Calculated properties

## Al2MgH8 in C2/m
r²SCAN results
formation energy: -0.1 eV/atom
experiment: Al2MgH8 (P-3m1): formation enthalpy = -80.33 kJ/mol, or -0.07569 eV/atom (powder, Calvet microcalorimetry)

## CrLi2Cl4 in C2/m
r²SCAN+U results
formation energy: -1.8 eV/atom

## WK2O4 in P-3m1
r²SCAN results
formation energy: -2.3 eV/atom
experiment: WK2O4 (C2/m): formation enthalpy = -1582 kJ/mol (298.15 K, assessed thermochemical value)

## Mo2IBr6 in Cm
r²SCAN results
formation energy: -0.7 eV/atom

## GdRh3Si2 in Imma
GGA-PBE results
formation energy: -1.1 eV/atom

## SrMnP2O8 in C2/c
r²SCAN+U results
formation energy: -2.6 eV/atom

## MgGeO3 in R3c
r²SCAN results
formation energy: -2.3 eV/atom
experiment: MgGeO3 (phase not stated): formation enthalpy = -2.5046 eV/atom (298 K)

## CrCl in Cmcm
r²SCAN+U+rVV10 results
formation energy: -0.5 eV/atom